{"formula": "Ga4AlSbAs4", "sg": "I-4m2, no. 119", "xc": "GFN1-xTB (tight binding)", "Hill shear modulus [GPa]": 26.19, "Young's modulus E in the Hill approximation [GPa]": 68.23, "elastic constant C11 [GPa]": 97.57, "elastic constant C12 [GPa]": 30.31, "elastic constant C13 [GPa]": 45.52, "elastic constant C33 [GPa]": 80.46}
{"formula": "Co2P2S3Se3", "sg": "R3, no. 146", "xc": "SCAN", "density of states within about 0.2 eV of the Fermi energy [states/eV per atom]": 0.151}
{"formula": "KNaSb2O6", "sg": "R3, no. 146", "xc": "SevenNet-0 (machine-learned potential)", "K0 [GPa]": 38}
{"formula": "CdPbSSe", "sg": "R3m, no. 160", "case": "biaxial ε∥ = +0.5%, (11-20) plane", "xc": "DFT-PBEsol", "me* [m_0]": 0.21}
{"formula": "ZrSiC2", "sg": "R3m, no. 160", "xc": "DFT (LDA)", "me* [m_0]": 0.48}
{"formula": "Ga7AlSb8", "sg": "Pmm2, no. 25", "case": "biaxial ε∥ = -0.8%, (001) plane", "xc": "DFT (LDA)", "computed minimum vertical band gap [eV]": 0.266}
{"formula": "cobalt aluminate", "sg": "Fd-3m, no. 227", "case": "+3.6% biaxial strain in (001), no Poisson relaxation", "xc": "DFT-PBE", "largest atomic spin magnetic moment [μ_B]": 2.698, "experimental value": "unstrained CoAl2O4 (spinel, Fd-3m): ordered moment 2.4 μB (powder, for Co, 1.6 K, zero-field 59Co NMR with measured hyperfine coupling)"}
{"formula": "tungsten disulfide", "sg": "P63/mmc, no. 194", "case": "biaxial ε∥ = -1.5%, (0001) plane", "xc": "GFN1-xTB (tight binding)", "average volume per atom [A^3/atom]": 17, "experimental value": "unstrained WS2 (P63/mmc): volume 17.68 Å³/atom (diffraction)"}